monoclinic LaY2Cu3O6 [C2/m]
functional: MACE-MPA-0+D3(BJ) (machine-learned potential)
incompressibility: 120 GPa

trigonal Rh3Zn2Sb [P-3m1], +3% uniaxial strain along [11-20]
functional: PBEsol
remark: doubtful
strain energy E_s: 6.927 meV/atom

trigonal CoPdNi4 [P3m1], +2.4% uniaxial strain along [11-20], other dimensions held
functional: HSE06
remark: doubtful: the cell isn't fully relaxed
theoretical bandgap energy: 0.00 eV

LaRhIn5 [P4/mmm]
functional: HSE06
theoretical bandgap energy: 0.00 eV
measured: band gap = 0 eV (a metal, no gap)